DFT results

Ge3Sb4 (#176) by DFT-HSE06 => calculated band gap E_g 0.00 eV
BaAg4N2 (#141) by PET-MAD-S 1.6 (machine-learned potential) => volume per atom 19.0 Å³ per atom
Au3Co2Fe2 (#107) by DFT-PBE => volume per atom 14.4 Å³ per atom
Al2GaAs3 (#156), uniaxially strained by +1.6% along [1-100] by DFT (LDA) => electron effective mass 0.08 mₑ
ordered Ga0.25Al0.75N (#156), ε = +1.6% along [0001], all other strain components zero by DFT-r2SCAN => calculated band gap E_g 3.71 eV; vs lab value: Ga0.25Al0.75N (alloy, wurtzite, P63mc): band gap 5.25 eV (film, 300 K, deep-UV photoluminescence)
α-magnesium chloride by PBE+D3(BJ) => Hill shear modulus 12.65 GPa, VRH Young's modulus 31.92 GPa, C11 72.82 GPa, C12 18.47 GPa, C13 7.32 GPa
Ge2Sn (#139) by DFT-r2SCAN => calculated band gap E_g 0.00 eV
ordered Ga0.5Al0.5Sb (#6), uniaxially strained by -1.6% along [010] by HSE06@PBE => calculated band gap E_g 1.13 eV
tantalum phosphide (TaP) (#225) by SevenNet-l3i5 (machine-learned potential) => volume per atom 16.0 Å³ per atom
InY2N3 (#164) by DFT-PBE => electron effective mass 0.42 mₑ
Sr2BiNbO6 (P4/mmm) by SCAN (remark: doubtful: it includes the strain energy of another functional's geometry) => enthalpy of formation -2.44 eV per atom
MoTiSi2 (#25), -1.5% isotropic strain within the (001) plane by optB88-vdW => calculated band gap E_g 0.00 eV
InSc2N3 (#71), biaxially strained by +2.4% in the (001) plane, cell otherwise fixed by DFT-PBEsol => static dielectric constant ε_0 59.9
KO4Cl (#88) by DFT-PBE (remark: doubtful) => hole eff. mass (directional harmonic avg.) 5.091 mₑ
Pt4AgLiIn2 (P4/mmm) by revTPSS => near-Fermi-level density of states (DOS, window half-width ≈ 0.2 eV) 0.264 states/eV per atom
AlGaIn2O6 (#146), +2.4% isotropic strain within the (0001) plane by DFT-PBE => cell length a 5.385 Å, lattice parameter c 13.55 Å, density ρ 6.182 g/cm³, average nearest-neighbor distance 1.999 Å, shortest Ga nearest-neighbour distance 1.989 Å, maximum distance from Ga to its first-shell neighbors 2.167 Å
NbTiO4 (#119), at a pressure of 2.5 GPa by DFT-PBEsol => volume per atom 11.9 Å³ per atom
AlY2InN4 (#156), +0.5% isotropic strain within the (0001) plane by DFT (LDA) => electron effective mass 0.17 mₑ
Ru2Si5 (#123) by DFT-PBE => near-Fermi-level density of states (DOS, window half-width ≈ 0.4 eV) 0.289 states/eV per atom
AlInAg2O4 (#1) by DFT (LDA) => enthalpy of formation -1.76 eV per atom
4H-silicon carbide, biaxially strained by -4.5% in the (0001) plane, cell otherwise fixed by DFT-PBEsol => static dielectric constant ε_0 10.2; vs lab value: unstrained SiC (4H, P63mc): static permittivity 10 (300 K)
ordered Ge0.5Si0.5O2 (#82) by PET-OMat-S (machine-learned potential) => volume per atom 15.9 Å³ per atom
hafnium nitride bromide (HfNBr) (#59) by PBE+D3(BJ) => calculated band gap E_g 2.13 eV
CdSeO4 (Cmcm), on the lattice of MgSeO4 by CHGNet 0.3.0 (machine-learned potential) (remark: without LO-TO splitting) => highest optical phonon frequency at Γ 893 1/cm
ordered In0.8Ga0.2Bi (#160), +2.25% isotropic strain within the (0001) plane by PBE+D4 (remark: doubtful) => near-Fermi-level density of states (DOS, window half-width ≈ 0.2 eV) 0.146 states/eV per atom
molybdenum diselenide (MoSe2), nanosheet by PET-OMat-S (machine-learned potential) => average in-plane Young's modulus of the sheet 92.92 N/m
Rh6B2Sn5 (#189), uniaxially strained by +1.6% along [11-20] by SevenNet-l3i5 (machine-learned potential) => volume per atom 16.8 Å³ per atom; vs lab value: unstrained Rh6B2Sn5 (P-62m): volume 15.92 Å³/atom (diffraction)
NbRuBa2O6 (#123) by LAK => magnetic moment 0.11 μB per atom
wurtzite MgTe (P63mc) by LDA (VWN) => electron effective mass 0.16 mₑ
Sc3CoC4 (Immm), -3% uniaxial strain along [100] by SCAN => near-Fermi-level density of states (DOS, window half-width ≈ 0.2 eV) 0.355 states/eV per atom
Ga7Cs (#166), uniaxially strained by +1% along [0001] by DFT-r2SCAN => near-Fermi-level density of states (DOS, window half-width ≈ 0.4 eV) 0.186 states/eV per atom, strain energy per atom 0.482 meV atom⁻¹, uniaxial stress (tension positive) 0.832 GPa
NaSb3O9 (#191), -2% isotropic strain within the (0001) plane by DFT-PBE => mean in-plane stress σ_∥ (positive = tensile) -7.785 GPa